Computed values

When CoLaSi (I41md, no. 109) is calculated with DFT (PBEsol), the lowest optical-branch frequency at the BZ center (negative for an imaginary mode) is 42.60 cm-1.
When ordered Ga0.8Al0.2N (I-4m2, no. 119) (P = 8 GPa) is calculated with DFT (r2SCAN), the relative volume change is -3.648 %.
We ran OFR2 on InB3PSb3 (Pmm2) and found that its average DOS within approximately ±0.2 eV of the Fermi level is 0.258 states/eV per atom.
We ran DFT (r2SCAN) on CdSb2 (I4122, no. 98) (remark: without LO-TO splitting) and found that its top zone-centre optical mode is 177 cm-1.
We ran HSE06+BSE on YLaK2O4 (P2/m, no. 10) and found that its n_BSE(589 nm) is 1.985.
We ran DFT-LDA on Y2CuZnBi2O2 (P-4m2) and found that its average DOS within approximately ±0.2 eV of the Fermi level is 0.144 states/eV per atom.
When Sr2TeF2 (I4/mmm, no. 139) is calculated with DFT (r2SCAN) (remark: without LO-TO splitting), the top zone-centre optical mode is 290 cm-1.
When BaBi2O4 (C2/m) is calculated with HISS, the theoretical minimum vertical band gap is 3.094 eV.
When SrZrF6 (Fm-3m) is calculated with DFT (PBEsol), the lowest optical-branch frequency at the BZ center (negative for an imaginary mode) is 29.66 cm-1, the ⟨ε∞⟩ is 1.924, the directionally averaged long-wavelength refractive index is 1.387 and the birefringence Δn (ne − no) is 0.000.
We ran DFT-LDA on Ga2In5Sb7 (R3m, no. 160) and found that its average DOS within approximately ±0.4 eV of the Fermi level is 0.072 states/eV per atom.
When Ti2ZrHf3N6 (P-6m2, no. 187) is calculated with rVV10, the average DOS within approximately ±0.4 eV of the Fermi level is 0.312 states/eV per atom.
We ran DFT (PBEsol) on ordered Ge0.5Si3.5C (R3m, no. 160) and found that its average DOS within approximately ±0.2 eV of the Fermi level is 0.110 states/eV per atom, its VRH shear modulus G is 57.42 GPa, its E_Hill is 145.8 GPa, its elastic stiffness c11 is 162.1 GPa, its elastic stiffness c12 is 52.07 GPa and its elastic stiffness c13 is 71.28 GPa.
We ran DFT (r2SCAN) on CdBa2O3 (C2/c, no. 15) (with the lattice vectors of Ba2ZnO3) and found that its lowest optical-branch frequency at the BZ center (negative for an imaginary mode) is 41.77 cm-1, its ⟨ε∞⟩ is 4.281 and its directionally averaged long-wavelength refractive index is 2.069.
When Zn2PbSrO2S2 (P3m1, no. 156) is calculated with r²SCAN+rVV10, the cell volume per atom is 19 Å³ per atom.
We ran DFT (PBEsol) on FeY3Sb (Pm-3m, no. 221) (remark: without LO-TO splitting) and found that its top zone-centre optical mode is 177 cm-1.
When half-Heusler CoTiAs (P = 8 GPa) is calculated with SCAN, the cell volume per atom is 14 Å³ per atom.
When Zr2SSeTe2 (P3m1) (+0.5% uniaxial strain along [11-20]) is calculated with rVV10, the average DOS within approximately ±0.2 eV of the Fermi level is 0.232 states/eV per atom, the strain-induced change in total energy is 0.151 meV per atom and the uniaxial normal stress (compression negative) is 0.377 GPa.
We ran BLYP on Lu (P63/mmc) and found that its cell volume per atom is 30 Å³ per atom. In experiments on it, the volume is 29.50 Å³/atom (diffraction).
We ran DFT (PBEsol) on ZrHfWO6 (P312, no. 149) and found that its cell volume per atom is 12 Å³ per atom.
We ran DFT (PBEsol) on MgZn2F6 (P-31m) (at 4 GPa) and found that its lowest optical-branch frequency at the BZ center (negative for an imaginary mode) is 71.54 cm-1, its ⟨ε∞⟩ is 2.419, its directionally averaged long-wavelength refractive index is 1.555 and its birefringence Δn (ne − no) is -0.047.
When NiTa2 (Fmmm, no. 69) is calculated with hybrid DFT (HSE06), the cell volume per atom is 15 Å³ per atom. In the lab, NiTa2 (I4/mcm) shows a volume of 15.69 Å³/atom (diffraction).
When NiFeHfSi2 (I-4m2, no. 119) is calculated with DFT (r2SCAN) (remark: without LO-TO splitting), the top zone-centre optical mode is 534 cm-1.
We ran DFT (r2SCAN) on PbBePAs (I212121, no. 24) (with the lattice vectors of BeSnPAs) and found that its mean nearest-neighbor separation is 2.286 Å and its ⟨dNN⟩ (Pb site, 4-fold coordination) is 2.630 Å.
We ran hybrid DFT (HSE06) on Nb3MoCN2 (Imm2) and found that its cell volume per atom is 12 Å³ per atom.